We ran PBE on an aluminum-for-magnesium substitution (site 1 of 3) in Mg₆SnZnO₈ (C2/m, no. 12) (doped with 16.7% aluminum) and found that its lattice constant a is 10.90 Å, its length of lattice vector b is 6.139 Å, its lattice constant c is 5.430 Å, its mean dopant–neighbour distance over the 6 closest atoms is 1.943 Å and its volume change per atom is 1.407 %.
We ran HSE06@PBE on a 2D form of W₂Se₃S (Cm, no. 8) (2L) (remark: doubtful) and found that its ionization potential is 5.51 eV.
We ran PBEsol on iron(II) tantalate (P4₂/mnm, no. 136) and found that its net magnetic moment μ is 0.44 Bohr magnetons per atom.
We ran PET-OMat-S (machine-learned potential) on a neutral Si-on-Ti antisite (site 3 of 3) in WTi3Si4 (Pmm2) (under -0.5% of biaxial strain in the (001) plane ({10-10} on the underlying hexagonal axes), 32-atom cell, from the pure elements) and found that its energy of formation is 2.11 eV.
We ran PBE on a (101̄0) slab of CaNi₂Si (P6₃/mmc, no. 194) (slab thickness = 3.4 Å) (remark: doubtful: it includes the strain energy of another functional's geometry) and found that its surface energy per unit area is 1.65 J m⁻².
When a (101) film of NiFe (about 10 Å thick ({111} on the underlying cubic axes), with Ru for the outermost Fe) is calculated with PBEsol, the electronic DOS in a window of about ±0.2 eV centered on the Fermi energy is 1.220 states/eV per atom, the spin polarization near the Fermi level is -14.94 % and the maximum local spin moment is 2.561 μB.
When a (111) slab of frankdicksonite (barium fluoride) (slab thickness = 10.8 Å) is calculated with HSE06@PBE, the electron affinity χ is 0.96 eV.
We ran LDA on the (010) surface of Ge2SiN4 (P21/m) (6.0 Å film) and found that its electron affinity χ is 5.06 eV.
We ran PET-OMat-S (machine-learned potential) on the neutral selenium vacancy in 2H-tungsten diselenide (24-atom cell, W-rich growth conditions) (remark: doubtful: it includes the strain energy of another functional's geometry) and found that its energy of formation is 2.20 eV.
We ran PBEsol on behierite (BTaO₄) and found that its lattice constant a is 6.221 Å and its lattice constant c is 5.491 Å. Experiment gives it a = 6.213, c = 5.486 Å (zircon type).
When AgBiBa₆N₂ (P6̄m2, no. 187) is calculated with LDA (remark: doubtful), the electronic DOS in a window of about ±0.4 eV centered on the Fermi energy is 0.560 states/eV per atom.
We ran PBE on a (001) slab of Ge₄Si (C2/m, no. 12) (slab thickness 5.5 Å, H-passivated) and found that its electron affinity χ is 3.16 eV.
When LuScAlN3 (Imm2) is calculated with HSE06, the calculated band gap is 1.53 eV.
We ran rVV10 on the neutral tin vacancy in tin monoxide (Pmn2₁, no. 31) ((010)-oriented, in-plane biaxial strain of +2.4%, supercell size 32 atoms) and found that its avg. 1NN radial relaxation around the defect (+ outward, − inward) is 0.372 Å and its maximum atomic displacement in the host lattice is 0.635 Å.
We ran rigid-ion Morse (force field) on Sn₂SiGeO₈ (Imm2, no. 44) (remark: doubtful: the cell and its end members may not have kept one structure) and found that its formation energy referenced to the I41md phases of SnGeO₄ and SnSiO₄ is 3.273 meV per atom.
When Zr substituting for Al in In3AlO6 (R3) (1 in 4) is calculated with PBEsol (remark: doubtful: it includes the strain energy of another functional's geometry), the substitution energy E_sub is -0.71 eV.
When alpha-Ti (P63/mmc) is calculated with PBE, the electronic DOS in a window of about ±0.4 eV centered on the Fermi energy is 1.257 states/eV per atom, the intraband plasma frequency ωp (isotropic average) is 3.827 eV, the Drude ħω_p (ab-plane component) is 3.787 eV, the bare c-axis plasma frequency ωp,c is 3.906 eV, the bulk resistivity × MFP, directional mean is 11.69 10⁻¹⁶ Ω m² and the product of resistivity and electron mean free path in the ab plane is 12.71 10⁻¹⁶ Ω m². When it is measured, the plasma energy is 2.52 eV (Drude fit by eye to infrared optical constants).
We ran PET-OMat-S (machine-learned potential) on RuCoSi2 (P21) and found that its softest optical mode frequency at q = 0 (negative if unstable) is 140.3 cm-1.
When a (100) slab of hafnium titanate (C2/m, no. 12) (slab thickness = 15.4 Å) is calculated with PBE, the mean nearest-neighbour (NN) spacing is 1.951 Å, the slab thickness between the outermost nuclei is 13.74 Å and the smallest interatomic separation is 1.872 Å.
When a (110) slab of chalcopyrite cadmium germanium arsenide (I4̄2d, no. 122) (slab thickness = 12.6 Å) is calculated with HSEsol, the calculated band gap is 1.18 eV. In the lab, bulk CdGeAs2 (I-42d) shows a band gap of 0.57 eV.
We ran HSE06 on an iron-for-aluminum substitution in AlGaP₂ (P4̄m2, no. 115) (doped with 25% iron) and found that its total magnetization of the cell is 3 μB and its maximum local spin moment is 2.699 μB.
We ran LDA on In₂SbAs (P4̄m2, no. 115) and found that its maximum zone-centre vibrational frequency of the computational cell is 205.0 cm-1 and its formation energy referenced to the F4̄3m phases of InAs and InSb is 21.30 meV per atom.
When a neutral fluorine interstitial in GeSb₂Se₂Te₂ (R3m, no. 160) (cell size N_atoms = 28) is calculated with rev-vdW-DF2, the maximum atomic displacement in the host lattice is 0.488 Å.
When the (100) surface of Hf3WO8 (Cmmm) (10.2 Å film) is calculated with LDA, the electronic DOS in a window of about ±0.2 eV centered on the Fermi energy is 0.664 states/eV per atom.
We ran PBE on an oxygen-for-nitrogen substitution (site 2 of 3) in Sc₃InN₄ (Fmmm, no. 69) (1 out of 16) and found that its substitution energy E_sub is -2.74 eV.
We ran PBE+D3 on a (112̄0) slab of Hg₂AsI (R3m, no. 160) (slab thickness = 4.5 Å) and found that its electron affinity χ is 3.36 eV.
We ran HSEsol on the (001) surface of LiNbO3 (C2/c) (4.9 Å film) and found that its calculated smallest direct gap is 4.611 eV. When bulk LiNbO3 (R3c) is measured, the smallest direct gap is 4.12 eV (optical absorption).
When the (100) surface of GaAlAs2 (C2) (20.3 Å film) is calculated with LDA (remark: doubtful: it includes the strain energy of another functional's geometry), the surface energy per unit area is 0.86 J m⁻².
When a (110) slab of calcium chromate (I4₁/amd, no. 141) (slab thickness = 5.2 Å) is calculated with MS2 (remark: doubtful), the calculated band gap is 2.74 eV.
When a 2D form of vanadium disulfide (P3̄m1, no. 164) (2L) is calculated with PW91, the electronic DOS in a window of about ±0.2 eV centered on the Fermi energy is 0.700 states/eV per atom.
When a (112̄0) slab of BaSrF₄ (R3̄m, no. 166) (slab thickness = 4.3 Å) is calculated with PBE, the mean nearest-neighbour (NN) spacing is 2.447 Å, the slab thickness between the outermost nuclei is 2.310 Å and the smallest interatomic separation is 2.403 Å.
When a 2D form of monoclinic indium monoselenide (1L nanosheet) is calculated with PBE+D3(BJ), the electron affinity χ is 3.70 eV. When InSe (layered, R3m) is measured, the electron affinity is 4.45 eV (few layers).